DFT results

HSE06 gives tetragonal Cl₂IKLi₂ [I4̄2m, tetragonal] a volume of 27.2 Å^3/atom. PET-OMat-S (machine-learned potential) predicts that Cu3TaSe4 [I-42m] has a B0 of 65 GPa. HSE06 gives tetragonal FeGaO₄ [I4₁md, tetragonal] (biaxial ε∥ = -0.8%, (001) plane) a calculated band gap of 0.69 eV. HSE06 predicts that orthorhombic Ag₃CuMo₂Te₈ [F222, orthorhombic] (under biaxial strain of +2% in the (010) plane, other dimensions fixed) has a calculated band gap of 0.59 eV. rev-vdW-DF2 gives rhombohedral Pd₃S₅Se [R3, rhombohedral] (under biaxial strain of +2% in the (0001) plane, other dimensions fixed) a DOS within ~0.2 eV of EF of 0.359 states/eV per atom, a strain energy Es of 9.547 meV per atom and a mean in-plane stress σ∥ (positive = tensile) of 4.231 GPa. WC gives Zr2Ti2CN3 [R3m] a DOS within ~0.2 eV of EF of 0.353 states/eV per atom. optB88-vdW predicts that wurtzite lithium bromide (pressure: 1.5 GPa) has a conduction-band effective mass of 0.39 m_0. HSE06 predicts that hexagonal Al₃Co₂W₃ [P6̄2m, hexagonal] has a B0 of 216 GPa. LDA predicts that monoclinic KO₈P₃ [C2/m, monoclinic] has a volume of 11.3 Å^3/atom. r2SCAN gives tetragonal Ag₃BaMg₂ [P4/mmm, tetragonal] (remark: doubtful) a DOS within ~0.2 eV of EF of 0.408 states/eV per atom. BEEF-vdW gives rhombohedral CaO₈Pd₄ [R3̄m, rhombohedral] (biaxial ε∥ = -1.5%, (0001) plane) (remark: doubtful: the average over energy may be far from the value at the Fermi level itself, and can even change the other way) a DOS within ~0.4 eV of EF of 0.814 states/eV per atom. HSE06 predicts that orthorhombic Hf₃NP [Cmcm, orthorhombic] has a DOS within ~0.2 eV of EF of 0.209 states/eV per atom. PBEsol gives trigonal In₃Pd₂ [P3̄m1, trigonal] a DOS within ~0.2 eV of EF of 0.287 states/eV per atom. HSE06+D3(BJ) predicts that triclinic C₁₄H₁₀As₄ [P1̄, triclinic] has a calculated Eg^dir of 1.646 eV. MACE-MPA-0 (machine-learned potential) predicts that tetragonal CdCu₄S₅ [I4̄, tetragonal] has a B0 of 70 GPa. r2SCAN+D3(BJ) gives rhombohedral In₃Te₄ [R3̄m, rhombohedral] (ε_[11̄00] = +1.6%, uniaxial) a DOS within ~0.2 eV of EF of 0.195 states/eV per atom, a strain energy Es of 1.477 meV per atom and an axial stress under uniaxial loading (tensile positive) of 0.945 GPa. r2SCAN predicts that RhCu4Ag4 [I4/mmm] has a volume of 14.3 Å^3/atom. PBE+U predicts that Mn2NiWO6 [R3] has a largest local spin magnetic moment μ_spin of 4.600 Bohr magnetons. r2SCAN gives orthorhombic Ag₂BaMg₂Sr [Fmm2, orthorhombic] a volume of 30.1 Å^3/atom. PBEsol predicts that monoclinic AsPZn [C2, monoclinic] (at the lattice parameters of HgAsP) has a calculated band gap of 0.00 eV. LDA gives monoclinic Cu₂MgSSe₃Si [Cm, monoclinic] (at the lattice parameters of Cu₂MnSiSSe₃) a calculated band gap of 0.94 eV. PBEsol gives Cd2Hg3ZnS6 [P3m1] a B0 of 62 GPa. HSE06 gives orthorhombic InO₇ScSi₂ [Imma, orthorhombic] a calculated Eg^dir of 5.264 eV. WC gives monoclinic tellurium (Te) [P2₁, monoclinic] (remark: doubtful: the gap is so narrow that the bands may be crossed or inverted) a calculated Eg^dir of 0.209 eV. In the lab, Te (P3121) shows a band gap of 0.33 eV. PBEsol gives rhombohedral cesium hexafluoroiodate(V) (CsIF₆) [R3̄m, rhombohedral] an enthalpy of formation of -1.95 eV atom⁻¹. HSE06 gives tetragonal Al₁₂CoPt₃ [P4/mmm, tetragonal] a DOS within ~0.4 eV of EF of 0.301 states/eV per atom. G0W0+BSE predicts that monoclinic Ge₂Mg₂O₈Sn [C2/m, monoclinic] has an index of refraction at 589 nm (excitons included) of 1.901. PET-OMat-S+D3(BJ) (machine-learned potential) predicts that trigonal As₂CsGe₂K [P3m1, trigonal] has an elastic stiffness c44 of 21.53 GPa, a VRH Poisson's ratio of 0.238, a polycrystalline longitudinal elastic wave velocity vl of 3.483 km s⁻¹, a speed of sound (shear waves, polycrystal) of 2.042 km s⁻¹ and a ΘD (elastic) of 220.1 K. PET-OMat-S (machine-learned potential) gives orthorhombic CuFeTi₃ [Fmmm, orthorhombic] (remark: without LO-TO splitting) a highest-frequency Γ mode without LO–TO splitting of 321 cm-1. HSE06 predicts that rhombohedral Ga₃Sn₂ [R3̄m, rhombohedral] has a DOS within ~0.2 eV of EF of 0.404 states/eV per atom. MACE-MPA-0 (machine-learned potential) gives Y5Te7 [C2/m] (remark: without LO-TO splitting) a highest-frequency Γ mode without LO–TO splitting of 164 cm-1. r2SCAN predicts that trigonal Mo₄Nb₂Ti₃ [P3̄m1, trigonal] has a DOS within ~0.2 eV of EF of 1.023 states/eV per atom.